DFT results

Q: What does r2SCAN give for HfReMn [Amm2]?
A: The density is 14.27 g/cm³, the energy above competing phases is 19 meV/atom, the cohesive energy is 6.05 eV/atom and the states at Fermi level is 0.58 per eV per atom.

Q: What does r2SCAN give for Ag2HgO2 [P43212]?
A: The density is 9.18 g/cm³, the energy above competing phases is -19 meV/atom and the cohesive energy is 2.63 eV/atom.

Q: What does r2SCAN give for weberite Ca2Sb2O7?
A: The density is 5.16 g/cm³, the energy above competing phases is -79 meV/atom and the cohesive energy is 4.98 eV/atom.

Task: estimate the r2SCAN result for the (100) facet of Zn2GaO2N [Cmc21].
Answer: ionization potential 5.74 eV

Task: estimate the r2SCAN result for Tl3Mg2F7 [I4/mmm].
Answer: volume 15.2 Å³ per atom

Task: estimate the DD-RSH-CAM result for pyrochlore Nd2Hf2O7 (remark: 4f levels left out).
Answer: calculated band gap 6.73 eV
As measured, it has a band gap of 5.0 eV (single crystal, ultraviolet absorption).

Q: What does r2SCAN give for the (010) facet of GaNb(PO4)2(SO4) [Cc]?
A: The surface energy is 0.95 J/m².

Task: estimate the the study of a defect (r2SCAN+rVV10, against HSE06's band edges) result for Al on Si's site in Ag2CdSiSe3S [Cm].
Answer: defect's formation energy in mid-gap, under the growth that favours it 0.16 eV

Q: What does r2SCAN give for Ag5Au5Zn2 [C2/m]?
A: The density is 13.58 g/cm³, the energy above competing phases is 22 meV/atom, the cohesive energy is 2.95 eV/atom and the states at Fermi level is 0.26 per eV per atom.

Q: What does r2SCAN give for Mg3TeO6 [R3]?
A: The shear modulus is 88 GPa and the Young's modulus is 220 GPa.

Task: estimate the a search for surface states (r2SCAN) result for cubic RuSe2.
Answer: calculated reach of empty surface states into the gap 0.00 eV, calculated reach of filled surface states into the gap 0.20 eV and calculated part of the gap that surface states fill 0.20 eV

Task: estimate the r2SCAN+rVV10 result for the (21-1) facet of Zn3In2Te6 [C2].
Answer: surface energy 0.47 J/m²